Simulation summary

ScInPbCl6 (space group P312); PBEsol; Hill shear modulus: 4.94 GPa; E_Hill: 13.54 GPa; C11: 33.79 GPa; C12: 25.42 GPa; C13: 12.61 GPa
defect chalcopyrite Al2CdS4 (space group I-4); PBEsol+D3; effective mass of electrons: 0.26 m₀
HfPo (space group P6_3/mmc); PBEsol; calculated electronic band gap: 0.00 eV
VHfBaSrO6 (space group F-43m); r²SCAN; total magnetic moment per atom: 0.10 μB per atom
ZnGeS3 (space group R-3); revTPSS; hole effective mass (harmonic mean over directions): 0.461 m₀
MnCd2Bi3S6 (space group C2/m), on the lattice of MnCo2Bi3S6; LDA; total magnetic moment per atom: 0.24 μB per atom
MoSr3O6 (space group C2/m), under 5 GPa pressure; CAM-B3LYP; photon energy at which the absorption coefficient reaches 10 μm⁻¹: 7.309 eV; power reflection coefficient at 589 nm: 9.293 %; real part of the complex refractive index at 589 nm: 1.877; 589 nm extinction coefficient: 0.000; real part of the complex refractive index at 193 nm: 2.236; 193 nm extinction coefficient: 0.000
ZrTiO4 (space group P-421m); RS-DDH; calculated lowest direct bandgap: 3.995 eV [experiment: ZrTiO4 (alloy, Pbcn): band gap = 3.65 eV (diffuse reflectance at room temperature)]
Er2NO (space group R-3m); SevenNet-l3i5 (machine-learned potential) (remark: not the ground state); formation energy: -2.42 eV per atom
Ga5Al3TeSe7 (space group P3m1), at 3 GPa; rev-vdW-DF2 (remark: doubtful: the gap is so narrow that the bands may be inverted); effective mass of electrons: 0.38 m₀
AuCl3 (space group P2_1/c), uniaxial [100] strain of -1.5%; HSE06+D3; calculated lowest direct bandgap: 2.698 eV; E(ε) − E(0): 0.397 meV per atom; stress along the uniaxial loading direction (positive for tension): -0.190 GPa
Co3NiSi8 (space group Cmmm), under biaxial strain of -1.6% in the (001) plane; LDA; average DOS within approximately ±0.4 eV of the Fermi level: 0.268 states/eV per atom; E(ε) − E(0): 6.941 meV per atom; avg. in-plane stress (+ = tension): -5.840 GPa
In2Au3PdCa2 (space group P3m1), +2% (0001) biaxial strain, out-of-plane dimension fixed; TM; average DOS within approximately ±0.2 eV of the Fermi level: 0.486 states/eV per atom
Co2Gd2B3C (space group P1), under 3 GPa pressure; HSE06; average DOS within approximately ±0.2 eV of the Fermi level: 0.218 states/eV per atom; spin polarisation of the electronic states near the Fermi level: 3.81 %; highest spin magnetic moment among all atomic sites: 7.028 μ_B
RbIF6 (space group R-3m); r²SCAN; formation energy: -2.04 eV per atom
α-MoB2, under biaxial strain of +3% in the (11-20) plane; HSE06; calculated electronic band gap: 0.00 eV [experiment: unstrained MoB2 (hexagonal, P6/mmm): band gap = 0 eV (metallic, no gap)]
SnPt2SSe5 (space group P3m1), +2% biaxial strain in the (0001) plane; rev-vdW-DF2; atomic volume: 22.1 Å³/atom
PtRbO6I (space group P312), keeping the KPtO6I lattice; HSE06; calculated electronic band gap: 3.58 eV
PbCsIBr2 (space group Cmc2_1); HSE06; lattice parameter a: 4.654 Å; cell parameter along the b axis: 16.03 Å; c-axis lattice parameter: 11.45 Å; calculated density: 4.876 g cm⁻³; average nearest-neighbor distance: 3.169 Å
MoW6Ta (space group P4/mmm); r²SCAN; formation energy: -0.06 eV per atom
Th4N2Sb2SO (space group C222); sX-LDA; calculated electronic band gap: 0.46 eV
Na3Ba3As2Bi (space group P-62m), under 3 GPa pressure; PBEsol; hole effective mass (harmonic mean over directions): 0.229 m₀
Ni12Zr2Si7 (space group P-3), under biaxial strain of -3.6% in the (11-20) plane; AM05; average DOS within approximately ±0.4 eV of the Fermi level: 0.497 states/eV per atom
Cu4Ni3Ir (space group Cmm2); r²SCAN; longitudinal sound velocity v_l (polycrystalline): 5.184 km s⁻¹; polycrystalline shear wave velocity: 2.589 km s⁻¹; Debye temperature from elastic wave velocities: 382.5 K
Al2CaSe2S2 (space group P-4); TASK (remark: doubtful); effective mass of electrons: 1.11 m₀
SnBi2CaO6 (space group R3); SevenNet-l3i5 (machine-learned potential) (remark: without LO-TO splitting); highest phonon wavenumber at q = 0 (without LO–TO splitting): 572 cm^-1
Hf4MoGe3 (space group I4/mcm); PBEsol; minimum optical phonon frequency ω_min at the Γ point (imaginary modes negative): 76.73 cm^-1
AgCuSb2O4 (space group Pmn2_1); B3LYP (remark: doubtful); calculated electronic band gap: 1.67 eV
C12H12Cl4CuN2 (space group P-1); HSE06+D3(BJ); calculated electronic band gap: 2.35 eV
LuSe5 (space group Cmcm); r2SCAN+D3(BJ); calculated density: 5.896 g cm⁻³; average nearest-neighbor distance: 2.608 Å; lattice parameter a: 3.859 Å; cell parameter along the b axis: 14.88 Å; c-axis lattice parameter: 11.18 Å; ⟨d_NN⟩ (Lu site, 8-fold coordination): 2.848 Å
NbTa2C3 (space group I4/mmm); AM05; average DOS within approximately ±0.4 eV of the Fermi level: 0.303 states/eV per atom
AuAlGeSe4 (space group I-4); WC; formation energy: -0.38 eV per atom